formula	symmetry	case	method	result	experiment
Ba8O15	I4mm	-	r²SCAN	mass per unit volume 5.63 g/cm³; E_hull (compound itself excluded from the hull) 4 meV per atom; E_coh per atom 4.70 eV/atom	-
Hf3PdSb7	Pmm2	-	r²SCAN	mass per unit volume 9.43 g/cm³; E_hull (compound itself excluded from the hull) 95 meV per atom; E_coh per atom 4.11 eV/atom; electronic DOS g(EF) 0.37 per eV per atom	-
NiCo3Hf2	R-3m	-	r²SCAN	volume 13.7 Å³/atom	-
AlFeAc2O6	Fm-3m	-	r2SCAN+U	largest atomic magnetic moment 3.99 μB; magnetic polarization J 0.00 T; magnetic energy difference ΔE = E_other − EFM (lowest-energy other order) -16 meV per magnetic atom	-
orthorhombic perovskite calcium iridate	-	-	r²SCAN	theoretical Eg 0.00 eV	CaIrO3 (post-perovskite, Cmcm): band gap 0.34 eV (resistivity)
Ti3H	P-3m1	-	r²SCAN	ΔHf -0.15 eV/atom	-
Lu8O11	P-1	(-1 3 1) surface	r²SCAN	VBM depth below vacuum 3.01 eV	-
Si3Te2O12	R-3	(11-26) surface	r²SCAN	specific surface energy 1.37 J m⁻²	-
Hf8Zr8C12F9	P-3m1	-	r²SCAN	E_hull (compound itself excluded from the hull) 30 meV per atom; electronic DOS g(EF) 0.12 per eV per atom	-
Rh2Pt3Bi2Sb4	P-3m1	-	r2SCAN+D3	net magnetic moment μ 0.00 μB/atom	-
ZnCo3B2	P6/mmm	-	r²SCAN	volume 9.7 Å³/atom	-
Ti8Ru13Ge7	R3m	-	r²SCAN	ΔHf -0.73 eV/atom	-
alpha-V2O5	Pmmn	-	r2SCAN+U+rVV10	shear modulus G 40 GPa; elastic modulus 102 GPa	-
yttrium oxyorthogermanate	C2/c	-	r²SCAN	bulk modulus B0 84 GPa	-
Mn4Al11	P-1	-	r²SCAN	net magnetic moment μ 0.15 μB/atom	-
Bi2NiO4	P4/ncc	(112) surface, no spin	r2SCAN+U	specific surface energy 0.66 J m⁻²	-
scandium digermanide	Cmcm	-	PBEsol	bulk modulus B0 90 GPa	-
Nb5Ga2N4	P-6m2	-	r²SCAN	net magnetic moment μ 0.00 μB/atom	-
Ca4Sb2Te	I-42d	-	r2SCAN+rVV10	shear modulus G 27 GPa; elastic modulus 66 GPa	-
PbBaTe2	R-3m	(10-11) surface	r2SCAN+rVV10	specific surface energy 0.46 J m⁻²	-
antiperovskite RhFe3N	-	-	r²SCAN	largest atomic magnetic moment 2.74 μB; magnetic polarization J 1.98 T; absolute value of the spin polarization at EF 78 %; magnetic energy difference ΔE = E_other − EFM (lowest-energy other order) 116 meV per magnetic atom	saturation moment per atom 1.66 μB (powder, saturation magnetisation)
calcium dibromide	Pa-3	-	r2SCAN+rVV10	net magnetic moment μ 0.00 μB/atom	-
PtSeO3	C2/m	-	HSE06+D3	volume 14.6 Å³/atom	-
IrTiO4	Cmmm	-	SCAN	ΔHf -2.10 eV/atom	-
Ga7Cu2Co	P4/mnc	(1 1 0) surface, no spin	r²SCAN	specific surface energy 0.88 J m⁻²	-
AlLi5Te4	Pmmn	(1 1 0) surface, against: InP	HSE06, as a correction to r2SCAN+rVV10	IP (HSE06) 6.41 eV; HSE06 electron affinity 3.34 eV	-
ReMoSi3	I4mm	(0 0 1) surface	r²SCAN	specific surface energy 1.69 J m⁻²	-
IrSrO4	I4_1/a	-	r²SCAN	net magnetic moment μ 0.00 μB/atom	-
RhNi2Si6	Immm	-	PBEsol	bulk modulus B0 170 GPa	-
ZrSiO4	I41/amd	-	r²SCAN	stabilisation energy of the self-trapped hole relative to the delocalised hole 0.32 eV; hole polaron level above the VBM 1.26 eV	-
Hg2Ru3Ta2	I4/mmm	(0 0 1) surface	the study of adsorption in HSE06+D4 (starting from r2SCAN's structures)	O* adsorption energy ΔE_ads (hybrid DFT, HSE06+D4) 2.34 eV	-
CsAcTe2	R-3m	-	HSE06	theoretical smallest direct gap 2.89 eV; theoretical band gap including spin-orbit coupling 2.20 eV	-